Mg2Zn3SeS4 (I-4m2)
functional: r2SCAN's bands fitted to HSE06's (with spin-orbit coupling)
band gap of the bands used, in HSE06 with spin-orbit coupling: 3.47 eV

YTeSe (Cmcm)
functional: r2SCAN+rVV10
magnetic moment: 0.00 μB per atom

Zn4Au4Rb (I4/m)
functional: r²SCAN
ratio of the second-greatest to the greatest of the three principal plasma energies: 0.62
share of sunlight that a flat surface absorbs: 28 %
transmittance of daylight through a film 200 nm thick: 0.00 %
plasmonic quality −ε1/ε2 at 555 nm: 1.73
reflectance at 555 nm: 66 %
contrast of the reflectance between polarisations at 555 nm: 31 points

perovskite RuYO3
functional: r²SCAN
largest atomic moment: 0.58 μB
magnetisation: 0.00 T
lead of parallel spins over the best other order: -9 meV per magnetic atom
observed: ordered moment 0.33 μB (for Ru, 1.7 K, neutron powder diffraction)

Ta2Mg3O8 (I4_1/a)
functional: r²SCAN
volume: 11.3 Å³ per atom

NbSi (Pnma)
functional: r²SCAN
density: 6.54 g/cm³
energy above competing phases: 59 meV/atom
cohesive energy: 6.13 eV/atom
states at Fermi level: 0.54 per eV per atom

PbAl2Te4 (P4/nbm)
functional: HSE06
theoretical least direct gap: 1.84 eV

Ag2GeTeS2 (Cc), (010) surface
functional: r²SCAN
remark: perhaps lowered by a distortion
surface energy: 0.22 J/m²

Rh2TeO6 (P4_2/mnm)
functional: r²SCAN
formation energy: -0.99 eV per atom

NaLuCu6O8 (Pm-3)
functional: r2SCAN+U
formation energy: -1.37 eV per atom

Ir2SrP2 (P3_221)
functional: r²SCAN
shear modulus: 59 GPa
Young's modulus: 155 GPa

Pt3Hf2 (I4/mmm)
functional: r2SCAN+rVV10, for the best-conducting or the mean polarisation
remark: above a zero of ε1 at 1.81 eV that is too damped to count
energy of the lowest plasmon for the best-conducting or the mean polarisation: 12.81 eV

Zn2CdMg2Se5 (C2), temperature: 300
functional: Boltzmann equation in r2SCAN
mean lattice thermal conductivity at 300 K by the Boltzmann equation in r2SCAN: 6.89 W/(m K)
lattice thermal conductivity in its worst direction at 300 K by the Boltzmann equation in r2SCAN: 6.68 W/(m K)
ratio of the best direction's lattice thermal conductivity to the worst's at 300 K by the Boltzmann equation in r2SCAN: 1.07
mean width of the phonons, as a share of their frequency, at 300 K by the Boltzmann equation in r2SCAN: 0.97 %
share of the lattice thermal conductivity that is tunnelling between modes at 300 K by the Boltzmann equation in r2SCAN: 1.40 %

Y2OsC2 (Pnma)
functional: r²SCAN
formation energy: -0.50 eV per atom

Ga5Pt3Y2 (Cmc2_1)
functional: anisotropic Eliashberg theory in r2SCAN
superconducting temperature by anisotropic Eliashberg theory in r2SCAN: 1.4 K

NbZr2C2 (C2/m)
functional: isotropic Eliashberg theory in r2SCAN
superconducting temperature by isotropic Eliashberg theory: 0.6 K

Pt3SrO6 (Cmmm), temperature: 300
functional: HSE06
lattice thermal conductivity along c at 300 K by the Boltzmann equation in HSE06: 58.59 W/(m K)

Ga3Fe13 (Amm2)
functional: r2SCAN+DMFT at 600 K with a fixed double counting
resistivity's change with a tenth of the assumed scattering rate: 4 %
paramagnet's power factor at 600 K by DMFT: 0.1 μW/(cm K²)
paramagnet's electronic thermal conductivity at 600 K by DMFT: 11.2 W/(m K)

ZnSc2N (Cmcm)
functional: Meep, on r2SCAN
wire-grid extinction ratio at 365 nm: 17.8 dB
wire-grid transmittance at 365 nm: 64 %

Sn2CdMgAs4 (I-4)
functional: r²SCAN
lattice thermal conductivity along a at 300 K by the Boltzmann equation in r2SCAN: 8.49 W/(m K)
lattice thermal conductivity along b at 300 K by the Boltzmann equation in r2SCAN: 8.49 W/(m K)
lattice thermal conductivity along c at 300 K by the Boltzmann equation in r2SCAN: 8.23 W/(m K)
free path beyond which half of the heat is carried at 300 K by the Boltzmann equation in r2SCAN: 250.1 nm
mean lattice thermal conductivity with one isotope of each element at 300 K by the Boltzmann equation in r2SCAN: 8.54 W/(m K)
share of the heat-carrying phonons' scattering that is by four-phonon collisions at 300 K by the Boltzmann equation in r2SCAN: 13.3 %

fresnoite-type V3Rb2O8
functional: r²SCAN
remark: the magnetic order is undecided
magnetic moment: 0.08 μB per atom

SrCaYBiO6 (P-1)
functional: r2SCAN with independent particles and HSE06's gap, at 589 nm
birefringence at 589 nm, if that lies below the direct gap: 0.024
refractive index at 589 nm, if that lies below the direct gap: 2.03

Ag3Au2Sn (Fddd)
functional: r²SCAN
volume: 18.3 Å³ per atom

RuCuO4 (Cmmm), double counting: following, bands: r2scan, kelvin: 600
functional: r2SCAN+DMFT at 600 K
resistivity's change with a tenth of the assumed scattering rate: 82 %

Li6Sb2As (P-62m)
functional: r²SCAN
formation energy: -0.68 eV per atom

Pr2Ni (C2/m), (401) surface, no spin
functional: r²SCAN
surface energy: 0.83 J/m²

ScFeCo2 (Fm-3m), (311) surface
functional: r²SCAN
work function: 3.38 eV

InRbTe2 (I4/mcm)
functional: phonons at Γ and the response to a field (r2SCAN+rVV10)
static permittivity, as AMSET was given it: 9.4
polar phonon's effective energy: 18 meV

Ca2Si5N8 (Cc)
functional: HSE06
lattice thermal conductivity in its best direction at 300 K by the Boltzmann equation in HSE06: 7.17 W/(m K)

ZrPbO4 (I4_1/a)
functional: HSE06
theoretical least direct gap: 2.97 eV
theoretical band gap with spin-orbit coupling: 3.00 eV

Sc4BSe3 (R-3m)
functional: r2SCAN, for the best-conducting or the mean polarisation
remark: above a zero of ε1 at 1.46 eV that is too damped to count
energy of the lowest plasmon for the best-conducting or the mean polarisation: 10.88 eV

topaz (Al2SiO4F2)
functional: HSE06
magnetic moment: 0.00 μB per atom